crystal, symmetry, system, method, result, observed
Lu2S2Te, "P-3m1, No. 164", -, HSE, computed minimum direct energy gap 3.112 eV, -
Y2C3N6, "C2/m, No. 12", +2% strain applied along the [010] axis, TM, computed minimum direct energy gap 2.550 eV, -
CuKC2, "P4/mmm, No. 123", -, HSE, computed minimum direct energy gap 3.175 eV; median photon energy of the optical transitions 7.023 eV, -
Si3Ge4, C2/m, at 4 GPa, sX-LDA, computed minimum direct energy gap 1.128 eV, -
Al2InGaN4, "C2/m, No. 12", +0.75% strain applied along the [001] axis, r²SCAN, computed minimum direct energy gap 2.824 eV, -
C4H12Al2B12Cl12, "P21/c, No. 14", at 3 GPa, HSE06+D3, computed minimum direct energy gap 4.390 eV, -
Ga3Al2N3As2, "C2, No. 5", under biaxial strain of +1.5% in the (001) plane, HSE, computed minimum direct energy gap 1.972 eV; strain-induced change in total energy 4.297 meV atom⁻¹; average of the two in-plane principal stresses (tension taken as positive) 3.335 GPa, -
CaOF, "C2/m, No. 12", -, optPBE-vdW, computed minimum direct energy gap 3.732 eV, -
δ-GaSe, -, "+2.4% uniaxial deformation along [1-100], cell otherwise fixed", rev-vdW-DF2, computed minimum direct energy gap 0.456 eV, "GaSe (P63mc): band gap = 3.0 eV (film, 2 layers, 77 K, scanning tunnelling spectroscopy)"
Ti3Hf3Y4O18, "Cm, No. 8", -, r2SCAN0, computed minimum direct energy gap 5.261 eV, -
NbTaNa2O6, "R3, No. 146", -, evGW@r2SCAN, computed minimum direct energy gap 4.978 eV, -
In2Ga3As5, Imm2, "+3% biaxial strain in the (001) plane, other dimensions held", revPBE0, computed minimum direct energy gap 0.838 eV, "Ga0.6In0.4As (alloy, F-43m): band gap = 0.9 eV (polycrystal, direct, n-type, extrapolated to 0 K, optical absorption)"
Mg2Zn6S5Se3, P3m1, -, HSE, computed minimum direct energy gap 2.700 eV, -
C3H12AlN, "R3m, No. 160", -, r2SCAN+rVV10, computed minimum direct energy gap 5.941 eV, -
C36H32O4, "P-1, No. 2", at 2 GPa, HSE06+D3(BJ), computed minimum direct energy gap 4.151 eV, -
Hg3Cd2S2Se3, "Cm, No. 8", -, HSE, computed minimum direct energy gap 0.636 eV, -
InSbSnTe4, -, ultrathin sheet, HSE06@PBE, computed minimum direct energy gap 1.026 eV, -
Bi4Cu3La3, "I-43d, No. 220", -, HSE, computed minimum direct energy gap 0.664 eV, -
Al2SSe2, "I41md, No. 109", at 1 GPa, PBEsol+SOC, computed minimum direct energy gap 2.433 eV, -
Sn2Mg2Rb3Cs, "Pm, No. 6", -, HSE12s, computed minimum direct energy gap 0.685 eV, -
Ga6TeSe2S3, P3m1, -, HSE12, computed minimum direct energy gap 1.143 eV, -
Li2CsBr3, "P-4m2, No. 115", -, AM05, computed minimum direct energy gap 4.647 eV, -
La2OSeF2, "R-3m, No. 166", at 4 GPa, HSE, computed minimum direct energy gap 4.148 eV, -
SeS2, "R-3m, No. 166", -, HSE06+D3(BJ), computed minimum direct energy gap 1.504 eV, -
GaInCuAgSe4, "I-4, No. 82", under biaxial strain of +3% in the (100) plane, r2SCAN0, computed minimum direct energy gap 1.815 eV, -
CdAg2GeSSe3, "Cm, No. 8", -, CAM-B3LYP, computed minimum direct energy gap 3.495 eV, -
SrNaSb, "P63/mmc, No. 194", -0.5% strain applied along the [1-100] axis, TPSSh, computed minimum direct energy gap 0.338 eV; strain-induced change in total energy 0.053 meV atom⁻¹; longitudinal stress in uniaxial tension (+) or compression (−) -0.086 GPa, -
Lu3O4I, P4/mmm, on the lattice of Lu3O4At, DD-PBE0, computed minimum direct energy gap 3.060 eV, -
ZnBe2PbSe4, "Pm, No. 6", -, evGW@r2SCAN, computed minimum direct energy gap 2.114 eV, -
K2O, "R-3m, No. 166", -, HSE06+D3(BJ), computed minimum direct energy gap 2.979 eV, -
scheelite-type VLuO4, -, +1% strain applied along the [110] axis, LDA+U, computed minimum direct energy gap 2.834 eV, unstrained VLuO4 (I41/amd): band gap = 3.8 eV (single crystal)
Na3AsS4, Pmn21, -, HSE, computed minimum direct energy gap 3.527 eV, -